{"compound": "LaPtSi2", "space_group": "Cmcm", "method": "r2SCAN", "volume [Å³ per atom]": 19.7}
{"compound": "Ti4AuZn", "space_group": "P4/mmm", "system": "Nb substituting for Ti (next to 8 Ti and 4 Zn), 1 in 16", "method": "N12", "substitution energy [eV]": 0.49}
{"compound": "CoFe (110) surface", "space_group": "Pm-3m", "system": "thickness t = 9.9 Å", "method": "MEAM (force field)", "surface energy [J/m²]": 2.48}
{"compound": "BH3S", "space_group": "Pmc21", "system": "Se substituting for S, 1 in 12", "method": "HSE06+D3", "lattice constant a [Å]": 3.063, "lattice constant b [Å]": 7.650, "lattice constant c [Å]": 4.780, "mean distance from the doped site to its nearest neighbour [Å]": 1.469, "change in volume per atom [%]": 1.089}
{"compound": "Nb11W5", "space_group": "Pm-3m", "method": "HSE06", "density of states within about 0.4 eV of the Fermi level [states/eV per atom]": 0.866}
{"compound": "Ga2Se2Te", "space_group": "I4_1md", "method": "HISS", "theoretical widest gap near the Fermi level [eV]": 2.936, "theoretical gap between filled and empty levels [eV]": 2.936}
{"compound": "Ag2HgGeSe4 (100) surface", "space_group": "I-42m", "system": "thickness t = 8.8 Å", "method": "r2SCAN", "surface energy [J/m²]": 0.44}
{"compound": "FeRh4 (001) surface", "space_group": "I4/mmm", "system": "thickness t = 9.2 Å", "method": "BEEF-vdW", "remark": "not the ground state", "work function [eV]": 5.36}
{"compound": "wurtz-stannite AgCd2GaSe4", "method": "HSE06", "formation energy [eV per atom]": -0.67}
{"compound": "half-Heusler ScNiBi (110) surface", "system": "thickness t = 4.4 Å", "method": "MACE-MPA-0 (machine-learned potential)", "surface energy [J/m²]": 0.98}
{"compound": "Heusler FeCo2Ge", "system": "point defect Zr_{Fe}, 1/8 substitution", "method": "PBEsol", "lattice constant a [Å]": 5.698, "mean distance from the doped site to its 8 nearest neighbours [Å]": 2.558, "change in volume per atom [%]": 2.494}
{"compound": "Fr2ScAgCl6", "space_group": "I4/mmm", "system": "S substituting for Cl, 1 in 18", "method": "r2SCAN+D3(BJ)", "net spin moment of the cell [μB]": 1, "largest spin moment on one atom [μB]": 0.617}
{"compound": "CdHg2STe2", "space_group": "Cm", "system": "point defect Zn_{Cd}, 1/6 substitution", "method": "WC", "theoretical gap between filled and empty levels [eV]": 0.000}
{"compound": "HfIrCoAl", "space_group": "F-43m", "system": "neutral point defect V_{Al}, simulation box of 32 atoms", "method": "r2SCAN", "mean outward shift of the defect site's first shell of neighbours [Å]": 0.042, "largest shift of a host atom [Å]": 0.051}
{"compound": "RbMnVCl6 (11-20) surface", "space_group": "P312", "system": "thickness t = 6.3 Å", "method": "LDA", "theoretical band gap [eV]": 0.31}
{"compound": "RhCo3", "space_group": "R-3m", "method": "MGGAC", "density of states within about 0.4 eV of the Fermi level [states/eV per atom]": 0.786, "spin polarisation near the Fermi level [%]": -60.37, "largest spin moment on one atom [μB]": 2.138}
{"compound": "ordered TaWS1.5Se2.5", "space_group": "P3m1", "system": "neutral point defect V_{Se} (site 1 of 5), simulation box of 48 atoms", "method": "optB88-vdW", "density of states within about 0.4 eV of the Fermi level [states/eV per atom]": 0.385}
{"compound": "Sr6Zn5Al (100) surface", "space_group": "Cmmm", "system": "thickness t = 8.1 Å", "method": "PBEsol", "density of states within about 0.2 eV of the Fermi level [states/eV per atom]": 0.942}
{"compound": "SnSb2Te4", "space_group": "R-3m", "system": "Ag substituting for Sn, 1 in 4", "method": "HSE06", "theoretical widest gap near the Fermi level [eV]": 0.655, "theoretical gap between filled and empty levels [eV]": 0.000}
{"compound": "TiW", "space_group": "R3", "system": "neutral point defect V_{Ti} (12-fold site), 32-atom simulation cell, W-rich chemical potentials", "method": "r2SCAN", "formation energy [eV]": 3.00}
{"compound": "La2YNi (110) surface", "space_group": "P4mm", "system": "thickness t = 4.9 Å", "method": "vdW-DF", "work function [eV]": 1.88}
{"compound": "Sr-åkermanite (Sr2MgSi2O7)", "space_group": "P-42_1m", "method": "HISS", "theoretical widest gap near the Fermi level [eV]": 7.301, "theoretical gap between filled and empty levels [eV]": 7.301, "experimental value": "optical gap = 7.0 eV (roughly, between 10 K and room temperature, from the excitation spectra of Eu²⁺)"}
{"compound": "YRh2B2C", "space_group": "Fmmm", "method": "HSE06", "theoretical band gap [eV]": 0.00}
{"compound": "V4In2CN", "space_group": "P-3m1", "method": "LDA", "density of states within about 0.4 eV of the Fermi level [states/eV per atom]": 0.793}
{"compound": "ScPt2Si (010) surface", "space_group": "Cmcm", "system": "thickness t = 14.6 Å", "method": "vdW-DF-cx", "theoretical band gap [eV]": 0.00}
{"compound": "SrSnO3", "space_group": "Imma", "system": "point defect Fe_{Sn}, 1/6 substitution", "method": "HSE06", "theoretical widest gap near the Fermi level [eV]": 1.269, "theoretical gap between filled and empty levels [eV]": 0.909, "net spin moment of the cell [μB]": 4, "largest spin moment on one atom [μB]": 3.556, "experimental value": "undoped SrSnO3 (orthorhombic, Pnma): optical gap = 3.88 eV (powder, UV-Vis reflectance)"}
{"compound": "Y3Fe4Ga4 (001) surface", "space_group": "I-43m", "system": "thickness t = 7.3 Å", "method": "PBEsol+DMFT", "largest lasting moment of a d shell in the paramagnet [μB]": 1.278, "largest instantaneous moment of a d shell [μB]": 2.118, "mass enhancement of the quasiparticles": 2.010}
{"compound": "InAl8", "space_group": "I4/mmm", "method": "LDA", "remark": "doubtful", "density of states within about 0.4 eV of the Fermi level [states/eV per atom]": 0.437}
{"compound": "ordered GaAs0.6Sb0.4 (100) surface", "space_group": "I-4m2", "system": "thickness t = 6.2 Å", "method": "PBEsol", "surface energy [J/m²]": 0.64}
{"compound": "Sc8Sn3Bi", "space_group": "I4mm", "method": "r2SCAN", "density [g/cm³]": 5.324, "mean distance to the nearest neighbour [Å]": 3.000, "lattice constant a [Å]": 6.052, "lattice constant c [Å]": 15.75, "mean distance from Sn to its 9 nearest neighbours [Å]": 3.054, "mean distance from Bi to its 9 nearest neighbours [Å]": 3.082}
{"compound": "BaTiP2S8", "space_group": "P-3", "system": "neutral Cu interstitial, 36-atom cell", "method": "r2SCAN", "largest shift of a host atom [Å]": 0.132}
{"compound": "Ir4Pt4Cu3Ni3", "space_group": "P1", "method": "PET-OMat-S (machine-learned potential)", "transverse speed of sound in a polycrystal [km/s]": 2.351, "elastic Debye temperature [K]": 328.2}